cubic K<sub>2</sub>AgCoF<sub>6</sub> (Fm-3m, cubic) by PW91 -> total magnetic moment per atom 0.29 μ_B/atom
WSeTe (P-3m1) by GW (G0W0@PBE) -> computed band gap 0.96 eV
SbO2 (P42/mnm) by rVV10 -> electronic density of states near the Fermi level (within about 0.2 eV) 0.323 states/eV per atom
tetragonal La<sub>3</sub>Ti<sub>2</sub>N<sub>3</sub>O<sub>4</sub> (I-4m2, tetragonal), external pressure of 8 GPa by DFT-LDA -> volume 12.4 A^3/atom
rhombohedral Ga<sub>2</sub>AsSb (R3m, rhombohedral), +4.5% uniaxial deformation along [0001] by GGA-PBE -> electronic density of states near the Fermi level (within about 0.2 eV) 0.038 states/eV per atom
trigonal Ta<sub>2</sub>WC<sub>3</sub> (P-3m1, trigonal) by MS2 -> electronic density of states near the Fermi level (within about 0.2 eV) 0.367 states/eV per atom
rhombohedral ZnBi<sub>2</sub>SiO<sub>6</sub> (R3, rhombohedral) by MACE-MPA-0 (machine-learned potential) -> K<sub>0</sub> 94 GPa
face-centered cubic Ag by SCAN -> elastic tensor component C<sub>44</sub> 43.94 GPa, Poisson's ratio (Voigt–Reuss–Hill average) 0.370, longitudinal sound velocity v<sub>l</sub> (polycrystalline) 3.820 km/s, aggregate shear-wave velocity V<sub>S</sub> 1.737 km/s, Debye characteristic temperature from elastic data 227.0 K; vs observed: C44 = 43.7 GPa (single crystal), Poisson's ratio = 0.367 (isotropic), longitudinal speed of sound = 3.6 km/s (approximate), transverse speed of sound = 1.61 km/s (polycrystal, 295 K), Debye temperature = 215 K (fcc)
thenardite (Na2SO4) (Fddd) by GGA-PBEsol -> computed minimum direct band gap 5.091 eV
orthorhombic ZnSiN<sub>2</sub>, -1% uniaxial deformation along [001] by GGA-PBEsol -> a-axis length 5.255 Å, lattice constant b 6.259 Å, c-axis lattice parameter 4.982 Å, density 4.924 g/cc, ⟨d<sub>NN</sub>⟩ 1.815 Å, shortest bond length from Zn to its first coordination sphere 2.016 Å; vs observed: ZnSiN2 (Pna21): a = 5.246, b = 6.28, c = 5.022 Å (powder XRD, on the paper's own axes)
monoclinic Ge<sub>2</sub>OF<sub>2</sub> (C2/m, monoclinic), biaxially strained by -1.5% in the (001) plane by GW (G0W0@PBEsol) -> computed minimum direct band gap 4.776 eV
KBiO2 (R-3m) by r²SCAN -> lowest zone-center optical phonon frequency (negative if imaginary) -91.77 cm-1
tetragonal Fe<sub>2</sub>CoNi (P4/mmm, tetragonal), biaxially strained by +0.5% in the (001) plane by PW91 -> total magnetic moment per atom 1.89 μ_B/atom
Co2Ni2Cu4Al7 (P3m1), -3.6% biaxial strain in the (0001) plane by GGA-PBE -> a-axis length 3.905 Å, c-axis lattice parameter 15.34 Å, density 5.561 g/cc, ⟨d<sub>NN</sub>⟩ 2.405 Å, shortest bond length from Al to its first coordination sphere 2.404 Å, first-shell Al bond distance (max.) 2.939 Å
sinoite (Si<sub>2</sub>N<sub>2</sub>O) by DFT-LDA -> a-axis length 8.887 Å, lattice constant b 5.495 Å, c-axis lattice parameter 4.844 Å, density 2.813 g/cc, ⟨d<sub>NN</sub>⟩ 1.662 Å, shortest bond length from Si to its first coordination sphere 1.625 Å; vs observed: a = 8.891, b = 5.478, c = 4.83 Å (diffraction, on the paper's own axes), density = 2.8 g/cm³ (theoretical (fully dense) density)
BaTiO3 (Amm2), +2.4% biaxial strain in the (001) plane by rigid-ion Morse (force field) (remark: doubtful) -> volume 13.3 A^3/atom; vs observed: unstrained BaTiO3 (Amm2): volume = 12.87 Å³/atom (diffraction)
β-BiI (C2/m), +2.25% uniaxial strain along [100], other dimensions held by PBE+D3(BJ) -> ⟨d<sub>NN</sub>⟩ 3.095 Å, shortest bond length from I to its first coordination sphere 3.118 Å, first-shell I bond distance (max.) 3.136 Å
NbRu2Ag (Fm-3m) by PET-MAD-S 1.6 (machine-learned potential) -> lowest zone-center optical phonon frequency (negative if imaginary) 134.7 cm-1
rhombohedral Zn<sub>2</sub>PbGeO<sub>6</sub> (R3, rhombohedral) by GGA-PBEsol -> computed minimum direct band gap 0.164 eV
CrVAs₂Cl₂ (P6̄m2), +0.5% uniaxial strain parallel to [112̄0] by rev-vdW-DF2 -> volume 17.9 A^3/atom
rock-salt SnSe (Fm-3m, cubic) by WC -> volume 26.4 A^3/atom; vs observed: volume = 27.27 Å³/atom (diffraction)
monoclinic Pd<sub>3</sub>PtGe<sub>2</sub>Si<sub>2</sub> (Pm, monoclinic) by SevenNet-l3i5 (machine-learned potential) -> enthalpy of formation -0.53 eV/atom
tetragonal Sb<sub>2</sub>AlAs<sub>3</sub> (I-4m2, tetragonal) by PET-OMat-S (machine-learned potential) -> volume 29.7 A^3/atom
cubic SnTe<sub>2</sub> (Fd-3m, cubic) by SevenNet-l3i5 (machine-learned potential) -> enthalpy of formation -0.08 eV/atom
double perovskite Cs<sub>2</sub>AgAsCl<sub>6</sub> (Fm-3m, cubic), +1.2% uniaxial deformation along [001] by GGA-PBE -> volume 29.6 A^3/atom
hexagonal Ti<sub>7</sub>Nb<sub>2</sub> (P-6m2, hexagonal) by PET-OMat-S (machine-learned potential) (remark: without LO-TO splitting) -> maximum zone-center phonon frequency (no LO-TO splitting) 247 cm-1
CuGaAsCl (I212121) by GGA-PBE -> volume 23.2 A^3/atom
HfSiC2 (P63mc), at 2.5 GPa by PET-OMAD-S (machine-learned potential) -> volume 12.9 A^3/atom
rhombohedral Sc<sub>2</sub>InGaO<sub>6</sub> (R3, rhombohedral), +3% [1-100] uniaxial strain, lateral dimensions fixed by GGA-PBEsol -> computed band gap 3.02 eV
Sc2O3 (R3m) by GGA-PBE -> computed band gap 2.98 eV; vs observed: Sc2O3 (cubic, Ia-3): band gap = 6.0 eV
cubic AuSn<sub>3</sub> (Pm-3m, cubic) by LDA (VWN) (remark: doubtful) -> electronic density of states near the Fermi level (within about 0.2 eV) 0.428 states/eV per atom
Cd2AsCl (R-3m), at 2 GPa by PBE+D3(BJ) -> electronic density of states near the Fermi level (within about 0.2 eV) 0.205 states/eV per atom, average electron speed at the Fermi level 5.822 10⁵ m/s